Task: estimate the r²SCAN result for ordered EuHf0.5Zr0.5P2 in P2/m, #10 (remark: not the ground state).
Answer: average volume per atom 21.5 Å³ per atom

Q: What does LDA give for ordered In0.25Al0.75P0.25Sb0.75 in R3m, #160 ([11-20] axis strained uniaxially by -2%)?
A: The average volume per atom is 27.5 Å³ per atom.

Q: What does PBEsol give for Ba3BPO3 in P63/mmc?
A: The average volume per atom is 21.6 Å³ per atom.
Experimentally, it has a volume of 22.13 Å³/atom (diffraction).

Task: estimate the r²SCAN result for Zn2PSe4 in I-42m, #121 (remark: doubtful).
Answer: average volume per atom 23.8 Å³ per atom

Task: estimate the SCAN+rVV10 result for Lu3MgO in Pm-3m, #221.
Answer: average volume per atom 19.9 Å³ per atom

Task: estimate the PBEsol result for AlCdPt2 in P4/mmm, #123.
Answer: average volume per atom 15.4 Å³ per atom

Task: estimate the optB86b-vdW result for SiSSe in Ima2, #46 (remark: doubtful: it relaxed to a cell whose proportions differ from the given one's by over 8%).
Answer: average volume per atom 26.1 Å³ per atom

Q: What does rVV10 give for ZrSn2S3Se3 in P3m1?
A: The average volume per atom is 25.1 Å³ per atom.

Q: What does HSE06+D3(BJ) give for TaOCl2Br in C2/m, #12?
A: The average volume per atom is 23.4 Å³ per atom.

Q: What does OFR2 give for W2Al in I4/mmm?
A: The average volume per atom is 15.4 Å³ per atom.

Q: What does PET-OMat-S (machine-learned potential) give for SnCaTe2 in P4/mmm, #123 (-1.5% equibiaxial strain in (001))?
A: The average volume per atom is 32.1 Å³ per atom.

Q: What does PBEsol give for PdRh2Ti in P4/mmm, #123?
A: The average volume per atom is 13.9 Å³ per atom.

Q: What does HSEsol give for CsNO2 in Amm2?
A: The average volume per atom is 19.9 Å³ per atom.

Q: What does vdW-DF3-opt1 give for pyrite-type silica (3 GPa)?
A: The average volume per atom is 7.4 Å³ per atom.
When SiO2 (P3221) at ambient pressure is measured, the volume is 12.56 Å³/atom (diffraction).

Q: What does rev-vdW-DF2 give for A15 PdV3?
A: The average volume per atom is 13.6 Å³ per atom.
In experiments on it, the volume is 14.07 Å³/atom (diffraction).

Q: What does rVV10 give for GaCuLaMg in F-43m, #216?
A: The average volume per atom is 22.0 Å³ per atom.

Q: What does PBEsol give for iridium in R-3m, #166?
A: The average volume per atom is 14.1 Å³ per atom.
In experiments on Ir (Fm-3m), the volume is 14.15 Å³/atom (diffraction).

Task: estimate the r2SCAN+D4+SOC result for GaCuCl4 in I-4, #82 (remark: doubtful: it relaxed to a cell whose proportions differ from the given one's by over 8%).
Answer: average volume per atom 24.0 Å³ per atom
As measured, GaCuCl4 (P-42c) has a volume of 24.90 Å³/atom (288 K, diffraction).

Task: estimate the PBEsol result for PbSnBa2O6 in Fm-3m, #225.
Answer: average volume per atom 14.8 Å³ per atom

Task: estimate the PBEsol result for L10 PtNi in P4/mmm, #123.
Answer: average volume per atom 12.8 Å³ per atom

Q: What does B3PW91 give for CuInSSe in I212121 (-1.5% uniaxial strain along [001])?
A: The average volume per atom is 23.2 Å³ per atom.

Task: estimate the HSE06 result for Co3Si in P63/mmc.
Answer: average volume per atom 10.0 Å³ per atom

Task: estimate the AM05 result for Zn3AuPd2 in P4/mmm, #123.
Answer: average volume per atom 14.2 Å³ per atom

Q: What does HSE12 give for PdNiCuAl in I-4m2?
A: The average volume per atom is 12.5 Å³ per atom.